DSH gives a neutral Se vacancy (V(Se)) (site 2 of 6) in Sn5S4Se6 (P3m1) (45-atom simulation cell) a calculated widest gap near the Fermi level of 1.417 eV and a calculated gap between filled and empty levels of 1.417 eV. Experimentally, undoped SnS0.8Se1.2 (alloy, P-3m1) has a band gap of 1.53 eV (300 K, piezoreflectance).